Compound & Symmetry & System & Theory & Remark & Result & expt. \\
\hline
HfGe2TaO8 & C222 & - & MACE-MPA-0 (machine-learned potential) & - & G$_{Hill}$ 54.40 GPa; E$_{VRH}$ 144.1 GPa; VRH Poisson's ratio 0.325; longitudinal wave speed c$_L$ in a polycrystal 5.505 km/s; transverse wave speed c$_T$ in a polycrystalline solid 2.805 km/s; Debye temperature from elastic constants 401.5 K & - \\
tausonite (strontium titanium trioxide) & - & - & DFT (PBE) & - & G$_{Hill}$ 108.8 GPa; E$_{VRH}$ 269.1 GPa; elastic modulus C$_{11}$ 315.5 GPa; elastic modulus C$_{12}$ 98.44 GPa; elastic modulus C$_{44}$ 108.9 GPa & shear modulus = 116.78 GPa (perovskite, cubic, 298 K, Hill average of single-crystal constants, ultrasonic pulse), Young's modulus = 285 GPa, C11 = 319 GPa (cubic perovskite, 298 K), C12 = 100.64 GPa (cubic, single crystal, 298 K), C44 = 124 GPa (single crystal) \\
In$_2$GaSbAs$_2$ & P3m1 & - & PET-OMAD-S (machine-learned potential) & - & G$_{Hill}$ 23.40 GPa; E$_{VRH}$ 60.66 GPa; elastic modulus C$_{11}$ 80.76 GPa; elastic modulus C$_{12}$ 31.81 GPa; elastic modulus C$_{13}$ 30.85 GPa; elastic modulus C$_{33}$ 99.31 GPa & - \\
BaCaHf$_2$O$_6$ & Fm$\bar{3}$m & - & MACE-MPA-0 (machine-learned potential) & - & G$_{Hill}$ 95.60 GPa; E$_{VRH}$ 240.7 GPa; elastic modulus C$_{11}$ 325.4 GPa; elastic modulus C$_{12}$ 86.70 GPa; elastic modulus C$_{44}$ 82.38 GPa; VRH Poisson's ratio 0.259 & - \\
Hf3ZrCN3 & R3m & - & PET-OMat-S (machine-learned potential) & - & G$_{Hill}$ 146.8 GPa; E$_{VRH}$ 365.2 GPa; elastic modulus C$_{11}$ 430.6 GPa; elastic modulus C$_{12}$ 135.5 GPa; elastic modulus C$_{13}$ 152.2 GPa; elastic modulus C$_{33}$ 398.6 GPa & - \\
CdHgSTe & P2 & - & PET-OMat-S (machine-learned potential) & - & G$_{Hill}$ 13.14 GPa; E$_{VRH}$ 34.10 GPa; VRH Poisson's ratio 0.298; longitudinal wave speed c$_L$ in a polycrystal 2.566 km/s; transverse wave speed c$_T$ in a polycrystalline solid 1.377 km/s; Debye temperature from elastic constants 150.2 K & - \\
cubic perovskite lead(II) titanate & - & - & DFT (PBEsol) & - & G$_{Hill}$ 101.7 GPa; E$_{VRH}$ 259.3 GPa; elastic modulus C$_{11}$ 320.8 GPa; elastic modulus C$_{12}$ 128.4 GPa; elastic modulus C$_{44}$ 105.5 GPa & C11 = 234 GPa (cubic paraelectric, 783 K), C44 = 62 GPa (cubic paraelectric, 783 K); PbTiO3 (P4mm): Young's modulus = 81 GPa (298 K) \\
ScYN$_2$ & C2/m & - & SevenNet-l3i5 (machine-learned potential) & - & G$_{Hill}$ 116.3 GPa; E$_{VRH}$ 285.5 GPa & - \\
InAs (indium monoarsenide) & P6$_3$mc & cell parameters taken from InP & DFT-LDA & - & G$_{Hill}$ 24.29 GPa; E$_{VRH}$ 67.16 GPa; elastic modulus C$_{11}$ 128.9 GPa; elastic modulus C$_{12}$ 85.24 GPa; elastic modulus C$_{13}$ 67.86 GPa & unstrained InAs (F-43m): shear modulus = 28 GPa, Young's modulus = 74 GPa \\
omeiite (OsAs$_2$) & - & - & DFT (PBE) & - & G$_{Hill}$ 119.2 GPa; E$_{VRH}$ 288.1 GPa; VRH Poisson's ratio 0.209; longitudinal wave speed c$_L$ in a polycrystal 5.472 km/s; transverse wave speed c$_T$ in a polycrystalline solid 3.321 km/s & - \\
Sn (elemental tin) & Fd$\bar{3}$m & 8 GPa & PET-MAD-S 1.6 (machine-learned potential) & - & G$_{Hill}$ 11.65 GPa; E$_{VRH}$ 33.28 GPa; elastic modulus C$_{11}$ 84.96 GPa; elastic modulus C$_{12}$ 73.10 GPa; elastic modulus C$_{44}$ 18.27 GPa & Sn (Fd-3m) at ambient pressure: C11 = 69 GPa (semiconducting form), C12 = 33 GPa (inelastic neutron scattering data), C44 = 36.2 GPa (inelastic neutron scattering); Sn (body-centred tetragonal, I41/amd) at ambient pressure: Young's modulus = 55 GPa; Sn (β (tetragonal), I41/amd) at ambient pressure: shear modulus = 20.6 GPa \\
Sc3AlSi & Pm-3m & - & PET-OMat-S (machine-learned potential) & - & G$_{Hill}$ 40.04 GPa; E$_{VRH}$ 98.41 GPa; elastic modulus C$_{11}$ 171.0 GPa; elastic modulus C$_{12}$ 5.30 GPa; elastic modulus C$_{44}$ 23.44 GPa; VRH Poisson's ratio 0.229 & - \\
WVN$_2$ & P6$_3$/mmc & - & PET-OMat-S (machine-learned potential) & - & G$_{Hill}$ 252.0 GPa; E$_{VRH}$ 613.7 GPa; elastic modulus C$_{11}$ 650.9 GPa; elastic modulus C$_{12}$ 211.9 GPa; elastic modulus C$_{13}$ 183.1 GPa; elastic modulus C$_{33}$ 812.0 GPa & - \\
Cd$_2$ZnS$_3$ & Imm2 & - & DFT (PBEsol) & - & G$_{Hill}$ 21.86 GPa; E$_{VRH}$ 59.11 GPa; VRH Poisson's ratio 0.352; longitudinal wave speed c$_L$ in a polycrystal 4.519 km/s; transverse wave speed c$_T$ in a polycrystalline solid 2.158 km/s & - \\
Zn$_3$SeTe$_2$ & I$\bar{4}$m2 & - & PBEsol+D3 & - & G$_{Hill}$ 25.26 GPa; E$_{VRH}$ 66.36 GPa; elastic modulus C$_{11}$ 100.4 GPa; elastic modulus C$_{12}$ 30.09 GPa; elastic modulus C$_{13}$ 48.93 GPa & - \\
2H-carborundum & - & - & optB88-vdW & - & G$_{Hill}$ 188.2 GPa; E$_{VRH}$ 435.6 GPa; elastic modulus C$_{11}$ 497.0 GPa; elastic modulus C$_{12}$ 97.77 GPa; elastic modulus C$_{13}$ 44.27 GPa & SiC (phase not stated): Young's modulus = 440 GPa (298 K); SiC (α, P63mc): shear modulus = 191 GPa (ceramic, extrapolated to zero porosity) \\
TaMoC$_2$ & P$\bar{3}$m1 & - & PET-OMAD-S (machine-learned potential) & - & G$_{Hill}$ 204.1 GPa; E$_{VRH}$ 504.9 GPa; elastic modulus C$_{11}$ 532.4 GPa; elastic modulus C$_{12}$ 157.7 GPa; elastic modulus C$_{13}$ 210.3 GPa; elastic modulus C$_{33}$ 691.5 GPa & - \\
Cd$_4$Zn$_4$Te$_7$Se & P3m1 & - & Stillinger-Weber (force field) & - & G$_{Hill}$ 22.11 GPa; E$_{VRH}$ 57.91 GPa; elastic modulus C$_{11}$ 83.93 GPa; elastic modulus C$_{12}$ 36.97 GPa; elastic modulus C$_{13}$ 32.94 GPa; elastic modulus C$_{33}$ 83.17 GPa & - \\
SrPbTi$_2$O$_6$ & P4/mmm & - & DFT (PBEsol) & - & G$_{Hill}$ 107.9 GPa; E$_{VRH}$ 271.8 GPa; elastic modulus C$_{11}$ 333.7 GPa; elastic modulus C$_{12}$ 115.2 GPa; elastic modulus C$_{13}$ 115.9 GPa & - \\
FeNi$_2$B$_3$ & C2/m & - & MACE-MPA-0 (machine-learned potential) & - & G$_{Hill}$ 109.7 GPa; E$_{VRH}$ 284.2 GPa & - \\
VW$_2$N$_3$ & R32 & R32 chemical order, 58% hetero-pairs & PET-OMAD-S (machine-learned potential) & - & G$_{Hill}$ 159.2 GPa; E$_{VRH}$ 414.8 GPa; elastic modulus C$_{11}$ 545.1 GPa; elastic modulus C$_{12}$ 213.5 GPa; elastic modulus C$_{13}$ 253.9 GPa; elastic modulus C$_{33}$ 633.5 GPa & - \\
rock-salt titanium(III) nitride & - & - & CHGNet 0.3.0 (machine-learned potential) & - & G$_{Hill}$ 73.67 GPa; E$_{VRH}$ 201.4 GPa; elastic modulus C$_{11}$ 389.9 GPa; elastic modulus C$_{12}$ 182.8 GPa; elastic modulus C$_{44}$ 58.51 GPa; VRH Poisson's ratio 0.367 & shear modulus = 210 GPa (polycrystal, 298 K), Young's modulus = 440 GPa, C11 = 625 GPa (cubic), C12 = 165 GPa (cubic), C44 = 163 GPa (cubic), Poisson's ratio = 0.222 (ceramic, hot isostatically pressed at 180 MPa, about 99.3% dense, vibrating discs) \\
BaBiO$_2$Cl & Cmcm & - & PET-MAD-S 1.6 (machine-learned potential) & - & G$_{Hill}$ 19.55 GPa; E$_{VRH}$ 50.62 GPa & - \\
Ca2AlNbS6 & R3 & - & PET-OMat-S (machine-learned potential) & - & G$_{Hill}$ 22.05 GPa; E$_{VRH}$ 56.59 GPa; elastic modulus C$_{11}$ 95.21 GPa; elastic modulus C$_{12}$ 40.52 GPa; elastic modulus C$_{13}$ 19.58 GPa; elastic modulus C$_{33}$ 59.93 GPa & - \\
B2NP & P-6m2 & - & GFN1-xTB (tight binding) & doubtful: it relaxed to a cell whose proportions differ from the given one's by over 8% & G$_{Hill}$ 17.54 GPa; E$_{VRH}$ 49.89 GPa; elastic modulus C$_{11}$ 401.4 GPa; elastic modulus C$_{12}$ 393.5 GPa; elastic modulus C$_{13}$ 12.06 GPa; elastic modulus C$_{33}$ 30.54 GPa & - \\
NbReCo$_2$P$_2$ & Pmn2$_1$ & - & PET-OMat-S (machine-learned potential) & - & G$_{Hill}$ 110.8 GPa; E$_{VRH}$ 288.2 GPa & - \\
GaBN2 & R3m & - & PET-OMat-S (machine-learned potential) & - & G$_{Hill}$ 121.2 GPa; E$_{VRH}$ 308.7 GPa; elastic modulus C$_{11}$ 343.8 GPa; elastic modulus C$_{12}$ 177.9 GPa; elastic modulus C$_{13}$ 100.9 GPa; elastic modulus C$_{33}$ 622.1 GPa & - \\
HgZn$_5$S$_6$ & Pm & - & PET-OMat-S (machine-learned potential) & - & G$_{Hill}$ 29.81 GPa; E$_{VRH}$ 77.58 GPa; VRH Poisson's ratio 0.301; longitudinal wave speed c$_L$ in a polycrystal 4.724 km/s; transverse wave speed c$_T$ in a polycrystalline solid 2.519 km/s; Debye temperature from elastic constants 302.7 K & - \\
Hf2ZrCN2 & Imm2 & - & PET-OMat-S (machine-learned potential) & - & G$_{Hill}$ 152.9 GPa; E$_{VRH}$ 377.9 GPa; VRH Poisson's ratio 0.236; longitudinal wave speed c$_L$ in a polycrystal 6.302 km/s; transverse wave speed c$_T$ in a polycrystalline solid 3.705 km/s; Debye temperature from elastic constants 532.1 K & - \\
CoAg$_3$ & Pmmm & - & EAM (force field) & - & G$_{Hill}$ 42.73 GPa; E$_{VRH}$ 114.8 GPa; VRH Poisson's ratio 0.344; longitudinal wave speed c$_L$ in a polycrystal 4.205 km/s; transverse wave speed c$_T$ in a polycrystalline solid 2.052 km/s; Debye temperature from elastic constants 274.4 K & - \\
IrNi & P4/mmm & cell parameters taken from CoNi & DFT (PBEsol) & - & G$_{Hill}$ 253.8 GPa; E$_{VRH}$ 676.0 GPa; elastic modulus C$_{11}$ 1201 GPa; elastic modulus C$_{12}$ 437.8 GPa; elastic modulus C$_{13}$ 521.9 GPa; elastic modulus C$_{33}$ 769.1 GPa & - \\
As$_2$Te$_3$ (diarsenic tritelluride) & C2/m & - & PBE+D4 & - & G$_{Hill}$ 25.20 GPa; E$_{VRH}$ 61.00 GPa; VRH Poisson's ratio 0.210 & - \\